Computed values

| Formula | Symmetry | System | observed | Method | Remark | Result |
|---|---|---|---|---|---|---|
| ErBaPI2 | P-6m2 | under an applied pressure of 6 GPa | - | r2SCAN meta-GGA | - | magnetization M 0.58 μB per atom |
| MgCd2ZnO4 | Pm | uniaxial [001] strain of +1% | - | DFT (PBEsol) | - | effective mass of electrons 0.14 m_e |
| rutile HfO2 | - | - | HfO2 (monoclinic, P21/c): band gap 6.0 eV (approximate) | HSEsol | - | calculated energy gap 5.54 eV |
| B2NP | P-6m2 | - | - | DFT-LDA | - | heat of formation 0.06 eV/atom |
| Cd2SSe | C2/m | biaxially strained by +1.5% in the (100) plane | - | PET-OMat-S (machine-learned potential) | - | mean atomic volume 22.8 Å³/atom |
| Zr2MoN3 | P-3m1 | -0.8% uniaxial strain along [0001] | - | PET-OMat-S (machine-learned potential) | - | mean atomic volume 11.4 Å³/atom |
| Cs2ZnS2 | Ibam | biaxially strained by +4.5% in the (001) plane | - | PBE+D3(BJ) | - | ΔE vs. the undeformed cell 15.13 meV/atom; average in-plane stress (tensile positive) 1.460 GPa |
| TiVO4 | Cmmm | - | - | RPBE | - | mean atomic volume 10.6 Å³/atom |
| Ca2ZrTiO6 | P4/mmm | - | - | HSE06 hybrid DFT | - | calculated Eg^dir 4.051 eV |
| TiSi2C3 | P3m1 | - | - | PET-OMat-S (machine-learned potential) | - | elastic stiffness c44 50.94 GPa; isotropic Poisson ratio (VRH) 0.285; longitudinal wave speed cL in a polycrystal 9.486 km s⁻¹; vt (polycrystal) 5.200 km s⁻¹; Debye temperature from elastic constants 766.2 K |
| Hf2V3Si | P6_3/mmc | - | - | DFT (PBE) | - | heat of formation -0.31 eV/atom |
| L12 Pd3Au | Pm-3m | - | - | r2SCAN meta-GGA | doubtful | Fermi-surface average of vF 2.658 10⁵ m/s |
| chalcopyrite AgGaSe2 | - | - | highest zone-centre phonon 252.1 cm⁻¹ (polarised infrared spectroscopy) | DFT-LDA | without LO-TO splitting | highest-frequency Γ mode without LO–TO splitting 248 1/cm |
| TlGeI3 | R3m | uniaxial [0001] strain of +1.6% | - | r2SCAN meta-GGA | - | effective mass of electrons 0.36 m_e |
| LiInTe2 | P-4m2 | - | - | rev-vdW-DF2 | - | heat of formation -0.59 eV/atom |
| NaCuF2 | P4/mmm | - | - | WC | - | mean atomic volume 11.7 Å³/atom |